Sn₅Ge₄Si₃ [Cm] by LDA => near-Fermi-level density of states (DOS, window half-width ≈ 0.4 eV) 0.181 states/eV per atom
CaNi4Au8 [C2/m], Pt substituting for Au (14-fold site), 1 in 16 by r²SCAN => near-Fermi-level density of states (DOS, window half-width ≈ 0.4 eV) 0.773 states/eV per atom
BaRh₂GaAs [I4mm], point defect P_As, 1 in every 5 substituted by optPBE-vdW => near-Fermi-level density of states (DOS, window half-width ≈ 0.4 eV) 0.343 states/eV per atom
TaMo₃Se₇Te [P1], point defect Sb_Se (site 1 of 7), 1 in every 14 substituted by r²SCAN+D3(BJ) => near-Fermi-level density of states (DOS, window half-width ≈ 0.4 eV) 0.474 states/eV per atom
PtGaAl₄ [Fddd] by r²SCAN (remark: doubtful) => near-Fermi-level density of states (DOS, window half-width ≈ 0.4 eV) 0.232 states/eV per atom
MgTiPdIn [P4mm], point defect Cd_In, 1 in every 8 substituted by optPBE-vdW => near-Fermi-level density of states (DOS, window half-width ≈ 0.4 eV) 0.827 states/eV per atom
URu₂Si₂ [C2/m], point defect Zr_U, 1 in every 6 substituted by HISS => near-Fermi-level density of states (DOS, window half-width ≈ 0.4 eV) 0.293 states/eV per atom, degree of spin polarisation around EF 0.85 %, total magnetization of the cell 2.072 μB, largest atomic spin magnetic moment 1.961 μB
PtAu₂Sn₃ [R3̄c] by HSE03 => near-Fermi-level density of states (DOS, window half-width ≈ 0.4 eV) 0.308 states/eV per atom
YFe₄Ni₈ [C2/m], neutral point defect V_Fe, periodic cell with 26 atoms by HSE => near-Fermi-level density of states (DOS, window half-width ≈ 0.4 eV) 0.234 states/eV per atom, degree of spin polarisation around EF 3.18 %, total magnetization of the cell 33.2 μB, largest atomic spin magnetic moment 3.351 μB
PtPd₂Ag₃ [P3̄m1], point defect Cu_Pd (next to 6 Ag and 6 Pd), Cu doping level: 8.33% by GGA-PBEsol (remark: doubtful) => near-Fermi-level density of states (DOS, window half-width ≈ 0.4 eV) 0.631 states/eV per atom
Y₃FeAl₃Sn₂ [P6̄2m], neutral point defect Fe_Sn, periodic cell with 27 atoms by GGA-PBEsol => near-Fermi-level density of states (DOS, window half-width ≈ 0.4 eV) 0.799 states/eV per atom, degree of spin polarisation around EF 3.36 %, total magnetization of the cell 0.108 μB, largest atomic spin magnetic moment 1.691 μB
auricupride (AuCu₃) by SG4 => near-Fermi-level density of states (DOS, window half-width ≈ 0.4 eV) 0.287 states/eV per atom
Ba₃LiZn₂Cd₃Ga₆ [C2] by HSE => near-Fermi-level density of states (DOS, window half-width ≈ 0.4 eV) 0.418 states/eV per atom
Ni₄AgIn [F4̄3m], neutral point defect V_Ag, periodic cell with 24 atoms by HSE (remark: not the ground state; doubtful) => near-Fermi-level density of states (DOS, window half-width ≈ 0.4 eV) 0.663 states/eV per atom
ScTiN [Pnma], neutral point defect V_N, periodic cell with 24 atoms by HSE => near-Fermi-level density of states (DOS, window half-width ≈ 0.4 eV) 0.553 states/eV per atom
Ba5Pt2In [Fmmm], Ge substituting for In, 1 in 4 by r²SCAN => near-Fermi-level density of states (DOS, window half-width ≈ 0.4 eV) 0.680 states/eV per atom
ordered Sr₀.₅Ca₀.₅LaIn₂ [R3̄m], point defect Sn_In (14-fold site), 1 in every 16 substituted by HSE => near-Fermi-level density of states (DOS, window half-width ≈ 0.4 eV) 0.533 states/eV per atom
ordered Cu₂Zn₀.₅Cd₀.₅AlTe₄ [Amm2] by MN12-SX => near-Fermi-level density of states (DOS, window half-width ≈ 0.4 eV) 0.352 states/eV per atom
Cu₂Al₃ [P3̄m1], point defect Cd_Cu, 1 in every 12 substituted by GGA-PBEsol => near-Fermi-level density of states (DOS, window half-width ≈ 0.4 eV) 0.295 states/eV per atom
ScTaGa [P4/nmm], Si substituting for Ga, 1 in 8 by LDA => near-Fermi-level density of states (DOS, window half-width ≈ 0.4 eV) 0.725 states/eV per atom
SrYPt2Ga2 [C2/m] by r²SCAN => near-Fermi-level density of states (DOS, window half-width ≈ 0.4 eV) 0.554 states/eV per atom
MoMnCo6 [Amm2] by r²SCAN (remark: doubtful: the cells may be in different spin or electronic states, so their differences needn't come from the stated change) => near-Fermi-level density of states (DOS, window half-width ≈ 0.4 eV) 1.082 states/eV per atom
Ta6WC7 [P-1], neutral C vacancy (site 2 of 4), 42-atom cell by r²SCAN => near-Fermi-level density of states (DOS, window half-width ≈ 0.4 eV) 0.322 states/eV per atom
ordered Ga₆Te₂.₅Se₀.₅S₂ [P2/m] by vdW-DF2 => near-Fermi-level density of states (DOS, window half-width ≈ 0.4 eV) 0.350 states/eV per atom
CrCo₃ [Pm3̄m], point defect W_Cr, 1 in every 8 substituted by r²SCAN => near-Fermi-level density of states (DOS, window half-width ≈ 0.4 eV) 1.144 states/eV per atom, degree of spin polarisation around EF -8.27 %, largest atomic spin magnetic moment 1.516 μB
La₃Ga₃Al [P1̄] by HSE => near-Fermi-level density of states (DOS, window half-width ≈ 0.4 eV) 0.529 states/eV per atom
MgV₂O₄ [Imma] by HSE03 => near-Fermi-level density of states (DOS, window half-width ≈ 0.4 eV) 0.000 states/eV per atom, largest atomic spin magnetic moment 1.688 μB [experiment: MgV2O4 (tetragonally distorted spinel, I-4m2): ordered moment 0.47 μB (for V, neutron diffraction)]
Hf₄CN₃ [P4/mmm], neutral point defect V_N (site 1 of 2), periodic cell with 32 atoms by r²SCAN => near-Fermi-level density of states (DOS, window half-width ≈ 0.4 eV) 0.293 states/eV per atom
Ca₄Cu₃AgCo₂O₄S₄ [C222] by BEEF-vdW => near-Fermi-level density of states (DOS, window half-width ≈ 0.4 eV) 0.392 states/eV per atom, degree of spin polarisation around EF -77.18 %
La2RhBi4 [P-4m2], neutral La interstitial, 28-atom cell by BEEF-vdW => near-Fermi-level density of states (DOS, window half-width ≈ 0.4 eV) 0.604 states/eV per atom
A15 Mo3Pt [Pm-3n], Pd substituting for Mo, 2.08% Pd by GGA-PBEsol (remark: doubtful) => near-Fermi-level density of states (DOS, window half-width ≈ 0.4 eV) 0.978 states/eV per atom
Ni₂Zn₃Ge [Fd3̄m], point defect Fe_Ni, 1 in every 8 substituted by HSE => near-Fermi-level density of states (DOS, window half-width ≈ 0.4 eV) 0.233 states/eV per atom, degree of spin polarisation around EF -3.84 %, largest atomic spin magnetic moment 2.799 μB